Task: estimate the DFT-PBE result for TiPdSi2 (P21/m).
Answer: volume 15.2 Å³/atom

Q: What does DFT-r2SCAN give for AuInSn (F-43m)?
A: The volume is 24.3 Å³/atom.

Task: estimate the PBE+D3(BJ) result for wurtzite AlN (P63mc) (+2.4% uniaxial strain along [0001]).
Answer: volume 10.6 Å³/atom
When unstrained AlN (P63mc) is measured, the volume is 10.43 Å³/atom (diffraction).

Task: estimate the PET-OMat-S+D3(BJ) (machine-learned potential) result for WMoSe4 (P-6m2).
Answer: volume 19.9 Å³/atom

Q: What does rigid-ion Morse (force field) give for BaSrTi2O6 (P4/mmm) (at 12 GPa)?
A: The volume is 11.7 Å³/atom.

Q: What does PET-OMat-S (machine-learned potential) give for RuPt2NiSi2 (R-3m)?
A: The volume is 15.3 Å³/atom.

Task: estimate the DFT-PBEsol result for ZnCr2O4 (Fd-3m) (no spin).
Answer: volume 9.6 Å³/atom
In experiments on ZnCr2O4 (Fd-3m), the volume is 10.32 Å³/atom (298 K, diffraction).

Task: estimate the DFT (LDA) result for Ca2P (R-3m) (-1.5% biaxial strain in the (0001) plane).
Answer: volume 31.8 Å³/atom

Task: estimate the SevenNet-0 (machine-learned potential) result for Mg3P2 (Pn-3m) (-1.5% biaxial strain in the (111) plane).
Answer: volume 21.7 Å³/atom
When unstrained Mg3P2 (Pn-3m) is measured, the volume is 20.75 Å³/atom (diffraction).

Task: estimate the TPSS result for AlBN2 (R3m) (+1% biaxial strain in the (0001) plane).
Answer: volume 8.4 Å³/atom

Task: estimate the CHGNet 0.3.0+D3(BJ) (machine-learned potential) result for W3MoS8 (P-6m2) (+1.5% biaxial strain in the (0001) plane).
Answer: volume 18.0 Å³/atom

Task: estimate the DFT-r2SCAN result for MnZnSb2O7 (C2).
Answer: volume 14.3 Å³/atom

Q: What does DFT (LDA) give for Cu2SSe (P3m1) (-0.75% biaxial strain in the (0001) plane)?
A: The volume is 17.0 Å³/atom.

Q: What does DFT-PBEsol give for In3As2Sb (I-4m2)?
A: The volume is 30.3 Å³/atom.

Q: What does DFT-PBEsol give for HfSi3C2Ge2 (P3m1)?
A: The volume is 14.8 Å³/atom.

Task: estimate the PET-OMAD-S (machine-learned potential) result for Al3PAs2 (P3m1) (+2.4% biaxial strain in the (0001) plane).
Answer: volume 22.8 Å³/atom

Task: estimate the WC result for CdZnTe2 (R3m).
Answer: volume 30.8 Å³/atom

Task: estimate the DFT-PBE result for Co3Ag3Sn2 (R3m) (no spin).
Answer: volume 16.3 Å³/atom

Q: What does MACE-MPA-0 (machine-learned potential) give for Ti2Pt2GeSi (R3m)?
A: The volume is 17.5 Å³/atom.

Task: estimate the DFT-PBE result for Sm2Fe17B3 (R-3m).
Answer: volume 12.6 Å³/atom

Q: What does PBE+SOC give for wurtzite CdSe (P63mc)?
A: The volume is 29.7 Å³/atom.
In experiments on it, the volume is 28.05 Å³/atom (diffraction).

Task: estimate the DFT-PBEsol result for Ge3HfO8 (Immm) (-0.75% uniaxial strain along [010]).
Answer: volume 10.2 Å³/atom

Task: estimate the DFT-PBEsol result for CaF2-type CoSi2.
Answer: volume 12.5 Å³/atom
In the lab, CoSi2 (Fm-3m) shows a volume of 12.87 Å³/atom (diffraction).

Task: estimate the r²SCAN+SOC result for Mo3CrN4 (P-6m2) (-1.6% biaxial strain in the (0001) plane).
Answer: volume 9.3 Å³/atom

Q: What does MACE-MPA-0 (machine-learned potential) give for β-Si3N4 (P63/m) (-0.8% biaxial strain in the (0001) plane)?
A: The volume is 10.5 Å³/atom.
In experiments on unstrained Si3N4 (P63/m), the volume is 10.40 Å³/atom (295 K, diffraction).

Q: What does CHGNet 0.3.0 (machine-learned potential) give for InGaO3 (Cm) (-0.8% uniaxial strain along [001])?
A: The volume is 12.6 Å³/atom.
As measured, unstrained InGaO3 (P63/mmc) has a volume of 11.42 Å³/atom (diffraction).

Q: What does PET-OMat-S (machine-learned potential) give for Si2GeN4 (P1) (-0.5% uniaxial strain along [010])?
A: The volume is 11.3 Å³/atom.

Task: estimate the DFT-PBE result for rhombohedral V2O3 (spins ferromagnetic).
Answer: volume 9.8 Å³/atom
In the lab, V2O3 (R-3c) shows a volume of 9.88 Å³/atom (diffraction).

Task: estimate the MACE-MPA-0 (machine-learned potential) result for SmY (P63/mmc) (remark: not the ground state).
Answer: volume 33.0 Å³/atom

Q: What does DFT-PBEsol give for Y2SiGeO7 (Cm) (-2% uniaxial strain along [010])?
A: The volume is 13.4 Å³/atom.

Q: What does DFT-PBEsol give for MgCdSe2 (P3m1)?
A: The volume is 27.6 Å³/atom.

Task: estimate the DFT-r2SCAN result for Pb4Te3Se (R3m).
Answer: volume 34.2 Å³/atom